{"compound": "BaAlBO3F2", "space_group": "P6_3/m", "experiment": "BaAlBO3F2 (P-62c): optical gap 7.52 eV (UV absorption edge)", "method": "HSE06", "calculated electronic band gap [eV]": 8.30}